compound; space group; system; experiment; theory; remark; result
PdAuSn8; C222, #21; +1.6% uniaxial strain along [010]; -; GGA-PBE; doubtful; N(E) within ~0.2 eV of EF 0.428 states/eV per atom
ReWS4; P-6m2, #187; -; -; PBE+D3(BJ); -; N(E) within ~0.2 eV of EF 0.591 states/eV per atom
MoN; P6_3/mmc, #194; -2% biaxial strain in the (0001) plane; unstrained MoN (P63mc): volume 10.01 Å³/atom (diffraction); PET-OMAD-S (machine-learned potential); -; average volume per atom 10 Å3/atom
GeZrO4; P-4m2, #115; -; -; SCAN; -; calculated bandgap 1.3 eV
Ba2GaTaO6; P4/mmm, #123; -; -; GGA-PBE; doubtful; harmonic mean of the directional hole effective masses 1.449 mₑ
GdGa2AlO6; R3; +0.75% uniaxial strain along [0001]; -; GGA-PBEsol; -; average strain perpendicular to the loading direction -0.149 %
YScAlN3; C2/m, #12; at 6 GPa; -; SCAN; -; calculated minimum direct band gap 1.512 eV
gray tin (Sn); -; -; -; LAK; -; N(E) within ~0.2 eV of EF 0.035 states/eV per atom
ScLuO3; P3m1, #156; -; -; GGA-PBEsol; -; average volume per atom 12 Å3/atom
InGaO3; R3c, #161; +1.6% biaxial strain in the (11-20) plane; unstrained InGaO3 (P63/mmc): volume 11.42 Å³/atom (diffraction); DFT-LDA; -; average volume per atom 11 Å3/atom
ZrO2; P42/nmc; -2.4% biaxial strain in the (001) plane, other dimensions held; unstrained ZrO2 (tetragonal, P42/nmc): band gap 5.78 eV (direct); GGA-PBEsol; -; calculated bandgap 4.1 eV
Al; Fm-3m; -; -; GGA-PBEsol; -; "N(E) within ~0.2 eV of EF 0.382 states/eV per atom; Fermi-surface average of vF 14.81 10⁵ m/s"
Rb2FBr; P4/mbm, #127; +1% uniaxial strain along [100]; -; r²SCAN; doubtful; harmonic mean of the directional hole effective masses 1.090 mₑ
ZnGeN2; P-6m2, #187; on the lattice of ZnSiN2; -; GGA-PBE; -; "N(E) within ~0.2 eV of EF 0.277 states/eV per atom; Fermi-surface average of vF 4.306 10⁵ m/s"
CdF2; -; 2D sheet, +1.6% uniaxial strain along a shortest lattice vector; -; RPBE; -; EA 4.6 eV
Fe3NiB2; Fmm2, #42; +2% biaxial strain in the (001) plane, other dimensions held; -; DFT-LDA; -; "N(E) within ~0.2 eV of EF 1.006 states/eV per atom; spin polarization ratio near the Fermi energy -23.86 %; max. atomic spin moment ms 1.736 Bohr magnetons; E_strained − E_unstrained 11.16 meV atom⁻¹; mean in-plane stress σ∥ (positive = tensile) 10.31 GPa"